According to PBEsol, rock salt TiC in No. 225 (pressurized to 6 GPa) has an electron-phonon coupling parameter of 0.189 and a mean free path of electrons at 300 K of 24.43 nm.

At the PBEsol level, omega-phase Ti (uniaxial [1-100] strain of -1%) shows an electron-phonon coupling parameter of 0.481 and a mean free path of electrons at 300 K of 3.196 nm. When unstrained Ti (P63/mmc) is measured, the electron–phonon coupling constant is 0.38 (empirical, from tunnelling, Tc and specific heat).

According to r2SCAN, B2 CuSc (constrained to the ScPt lattice) has an electron-phonon coupling parameter of 0.532 and a mean free path of electrons at 300 K of 3.906 nm.

According to r2SCAN, rock salt ScSb in No. 225 has an electron-phonon coupling parameter of 0.092 and a mean free path of electrons at 300 K of 31.12 nm.

According to PBEsol, cubic ZrC (+3.38% shear, axes [110] and [001]) has an electron-phonon coupling parameter of 0.171 and a mean free path of electrons at 300 K of 22.30 nm.

At the r2SCAN level, B2 TiRu in Pm-3m shows an electron-phonon coupling parameter of 0.128 and a mean free path of electrons at 300 K of 37.02 nm.

At the r2SCAN level, fcc Ir in No. 225 (+5.4% shear, axes [001] and [110]) shows an electron-phonon coupling parameter of 0.481 and a mean free path of electrons at 300 K of 7.631 nm. In the lab, unstrained Ir (Fm-3m) shows an electron–phonon coupling constant of 0.34 (by McMillan's formula, from Tc and Debye temperature with mu* = 0.13).

At the r2SCAN level, B2 RuGa shows an electron-phonon coupling parameter of 0.497 and a mean free path of electrons at 300 K of 5.939 nm.

At the r2SCAN level, fcc Pd (+2.25% shear, axes [110] and [001]) shows an electron-phonon coupling parameter of 0.402 and a mean free path of electrons at 300 K of 7.839 nm.

At the r2SCAN level, CuAl2 in Fm-3m (on the lattice of AuAl2) shows an electron-phonon coupling parameter of 0.378 and a mean free path of electrons at 300 K of 16.80 nm.

According to PBEsol, fluorite-type PtGa2 in Fm-3m (on the lattice of AuGa2) (remark: doubtful) has an electron-phonon coupling parameter of 0.872.

At the PBEsol level, Cr3Si-type Nb₃Sb shows an electron-phonon coupling parameter of 0.316 and a mean free path of electrons at 300 K of 5.943 nm. Experimentally, it has an electron–phonon coupling constant of 0.3 (polycrystal, by McMillan's formula, McMillan equation).